DFT results

When cubic Ba₂CaTeO₆ in Fm-3m is calculated with HSE06, the calculated band gap is 5.2 eV.
When tetragonal LiTa₃Rh₄Sb₄ in I-42m is calculated with HSE06, the calculated band gap is 1.2 eV.
When monoclinic CaZrSiO₅ in C2/c is calculated with r2SCAN, the calculated band gap is 5.1 eV.
We ran HSE06 on Na3Cd2ZrO6 in C2/m and found that its calculated band gap is 0.2 eV.
We ran HSE06 on monoclinic V₂O₅ in Cc and found that its calculated band gap is 3.0 eV. In experiments on V2O5 (orthorhombic Pmmn), the optical gap is 2.11 eV (powder, 300 K, UV-vis diffuse reflectance).
When monoclinic La₄Cu₃MoO₁₂ in P2₁/m is calculated with HSE06, the calculated band gap is 3.0 eV.
We ran HSE06 on Pd3RhTe2 in Ibam and found that its calculated band gap is 0.0 eV.
We ran HSE06 on C30H36Br2N2O4 in P-1 and found that its calculated band gap is 2.6 eV.
When monoclinic CaB₁₂H₁₂ in C2/c is calculated with r2SCAN, the calculated band gap is 5.5 eV.
We ran HSE06 on rhombohedral NaCaCl₃ in R-3 and found that its calculated band gap is 7.0 eV.
We ran HSE06 on Ca4ZrTi3Ge4O20 in P-1 and found that its calculated band gap is 4.6 eV.
When orthorhombic MgMoTeO₆ in P2₁2₁2 is calculated with GW (G0W0 from r²SCAN), the calculated band gap is 5.0 eV.
When monoclinic K₃Bi₂PuSe₆ in C2/m is calculated with HSE06, the calculated band gap is 2.4 eV.
We ran r2SCAN on monoclinic Na₃OsO₄ in P2/c and found that its calculated band gap is 1.5 eV.
When Tl6VBr8 in Fm-3m is calculated with HSE06, the calculated band gap is 2.3 eV.
When trigonal Cs₂MnGaH₆ in P-3m1 is calculated with HSE06, the calculated band gap is 3.0 eV.